First-principles data

* (100) Pb$_2$SSe surface in P4/nmm, No. 129, 8.6 Å film: DFT-PBEsol electron affinity 3.56 eV
* 1T-HfS2 in P-3m1, sheet, 5 layers: PBE+D3(BJ) electron affinity 5.25 eV
* HfZrSnSe$_6$ in Cm, No. 8, two-dimensional structure, 1 layer: PBE+D3(BJ) electron affinity 5.30 eV
* rock-salt CaSe in Fm-3m, (110) surface, 8.4 Å film: DFT-PBEsol electron affinity 2.54 eV [expt.: CaSe (Fm-3m): electron affinity = 2.32 eV (temperature dependence of conductivity and thermionic emission)]
* powellite (calcium molybdenum oxide), (001)-oriented surface, 8.7 Å film: DFT-PBE electron affinity 4.18 eV
* (110) rutile germanium(IV) oxide surface in P4$_2$/mnm, No. 136, 12.5 Å film: r2SCAN+D3(BJ)-ATM electron affinity 5.96 eV
* (11-20) SrCd$_2$Sb$_2$ surface in P-3m1, No. 164, 7.1 Å film: DFT-PBEsol electron affinity 3.63 eV
* (11-20) magnesium tin nitride surface in R3m, No. 160, 3.4 Å film: PBE+D3(BJ) electron affinity 4.15 eV
* (110) chalcopyrite cadmium germanium diarsenide surface in I-42d, No. 122, 4.3 Å film: PW91 electron affinity 4.27 eV
* (101) thallium monoselenide surface in I4/mcm, No. 140, 10.3 Å film: HSE03 (remark: doubtful: the cells may differ in a second way, such as a distortion that only some of them made, so their differences needn't come from the stated change) electron affinity 4.26 eV
* W2S3Se in Pmc21, sheet, 2 layers: rev-vdW-DF2 (remark: doubtful) electron affinity 4.54 eV
* Al2PAs in R3m, (11-20) surface, 5.9 Å film: RPBE electron affinity 5.03 eV
* BiSbSeTe$_2$, neutral Te vacancy (next to 2 Bi and 1 Sb) in a sheet, 20-atom cell: DFT (LDA) (remark: doubtful) electron affinity 4.54 eV
* (010) ScInS$_3$ surface in Cm, No. 8, 5.7 Å film: DFT (LDA) electron affinity 4.88 eV
* indium monophosphide, (110) thin film, about 8 Å thick: PW91 electron affinity 4.09 eV
* LiScS2 in P-6m2, (11-20) surface, 17.4 Å film: DFT-PBEsol electron affinity 3.83 eV
* (110) CSi$_2$ surface in Imma, No. 74, 6.4 Å film: DFT-PBEsol electron affinity 4.91 eV
* (11-20) Si$_3$GeSn$_2$ surface in P3m1, No. 156, 8.3 Å film, hydrogen-capped: DFT-PBE electron affinity 3.39 eV
* SnGeBi4Te8 in C2/m, sheet, 1 layer: vdW-DF-C09 electron affinity 4.33 eV
* (100) GaAlAs$_2$ surface in Pmn2$_1$, No. 31, 4.0 Å film: SCAN electron affinity 3.66 eV
* WSSe, two-dimensional structure: DFT-HSE06 (remark: doubtful) electron affinity 3.27 eV
* (100) InGaAlAs$_3$ surface in Imm2, No. 44, 6.2 Å film: DFT-PBEsol electron affinity 4.88 eV
* (11-20) Sn$_3$Se$_2$Te surface in P-3m1, No. 164, 8.7 Å film: HSE06@PBE electron affinity 3.65 eV
* tungsten(IV) sulfide, two-dimensional structure: DFT-PBEsol electron affinity 3.76 eV
* MgO, (110) film, about 7 Å thick: HSE06@PBE electron affinity 2.43 eV
* (110) aluminium antimonide surface in F-43m, No. 216, 10.9 Å film: RPBE+D3 electron affinity 4.05 eV [expt.: electron affinity = 3.65 eV (single crystal, (110) face, photoelectric threshold minus gap)]
* 2H-SnS2 in P-3m1, sheet, 4 layers: r2SCAN+D3(BJ) electron affinity 5.14 eV [expt.: SnS2 (P-3m1): electron affinity = 4.2 eV]
* PtPBr in P3m1, sheet, 5 layers: optB88-vdW (remark: doubtful) electron affinity 4.84 eV
* gallium monosulfide in R-3m, No. 166, two-dimensional structure, 1 layer: r2SCAN+D3(BJ) electron affinity 3.41 eV
* (100) Al$_2$SeS surface in Pmn2$_1$, No. 31, 9.4 Å film: DFT (LDA) electron affinity 4.37 eV
* (010) InGa$_3$AsPSb$_2$ surface in Cm, No. 8, 8.4 Å film: DFT-r2SCAN electron affinity 3.91 eV
* (110) zinc-blende SiGe surface, 9.8 Å film, hydrogen-capped: DFT-r2SCAN electron affinity 3.33 eV